PBEsol run on NaCl-type CsH finished: shear modulus (VRH average) = 7.53 GPa, Hill Young's modulus EH = 18.15 GPa, C11 = 26.49 GPa, C12 = 2.11 GPa, C44 = 5.40 GPa, highest Gamma-point phonon wavenumber of the calculated cell = 489.7 cm-1
PBEsol run on zinc blende GaN finished: shear modulus (VRH average) = 106.4 GPa, Hill Young's modulus EH = 268.6 GPa, C11 = 270.4 GPa, C12 = 147.2 GPa, C44 = 153.3 GPa, highest Gamma-point phonon wavenumber of the calculated cell = 668.0 cm-1 [observed: C11 285 GPa (4.7 K, picosecond acoustics); GaN (F-43m): Young's modulus 293 GPa (film, Berkovich nanoindentation), C12 149 GPa (film, 515 nm, 295 K, surface Brillouin scattering), C44 157.7 GPa (film, 515 nm, 295 K, surface Brillouin scattering); GaN (P63mc): shear modulus 123 GPa (isotropic average of measured elastic constants)]
Stillinger-Weber (force field) run on Zn4Te3Se [P-43m] finished: shear modulus (VRH average) = 25.76 GPa, Hill Young's modulus EH = 68.17 GPa, highest Gamma-point phonon wavenumber of the calculated cell = 301.7 cm-1, ΔH_mix relative to ZnSe (F-43m) and ZnTe (F-43m) = 10.24 meV/atom, ν (Hill average) = 0.323, polycrystalline P-wave velocity = 4.204 km/s
PET-OMAD-S (machine-learned potential) run on cadmoselite (CdSe), at 1 GPa finished: shear modulus (VRH average) = 13.39 GPa, Hill Young's modulus EH = 37.20 GPa, C11 = 73.89 GPa, C12 = 49.90 GPa, C13 = 42.29 GPa, C33 = 86.79 GPa [observed: CdSe (P63mc): C13 39.3 GPa (at room temperature, on a single crystal), C33 84.5 GPa (at room temperature, on a single crystal); CdSe (P63mc) at ambient pressure: shear modulus 15 GPa (polycrystal, 298 K), Young's modulus 42 GPa, C11 74.1 GPa, C12 45.2 GPa]
PBEsol run on tetragonal Sr2TeSe [#123] finished: shear modulus (VRH average) = 24.80 GPa, Hill Young's modulus EH = 61.55 GPa, highest Gamma-point phonon wavenumber of the calculated cell = 154.3 cm-1, ΔH_mix relative to SrSe (Fm-3m) and SrTe (Fm-3m) = 39.85 meV/atom, ν (Hill average) = 0.241, polycrystalline P-wave velocity = 3.899 km/s
LAK run on rhombohedral KNbO3 [#160] finished: shear modulus (VRH average) = 39.70 GPa, Hill Young's modulus EH = 106.7 GPa, C11 = 218.7 GPa, C12 = 78.87 GPa, C13 = 54.58 GPa
PET-OMAD-S (machine-learned potential) run on Mg6Bi3Sb [Cm] finished: shear modulus (VRH average) = 15.94 GPa, Hill Young's modulus EH = 41.98 GPa, highest Gamma-point phonon wavenumber of the calculated cell = 265.8 cm-1, ΔH_mix relative to Mg3Sb2 (P-3m1) and Mg3Bi2 (P-3m1) = 2.209 meV/atom, ν (Hill average) = 0.317, polycrystalline P-wave velocity = 3.292 km/s
PBEsol run on monoclinic CdHgS2 [#8] finished: shear modulus (VRH average) = 16.47 GPa, Hill Young's modulus EH = 45.30 GPa, highest Gamma-point phonon wavenumber of the calculated cell = 292.5 cm-1, ΔH_mix relative to CdS (P63mc) and HgS (P63mc) = 2.907 meV/atom, ν (Hill average) = 0.376, polycrystalline P-wave velocity = 3.644 km/s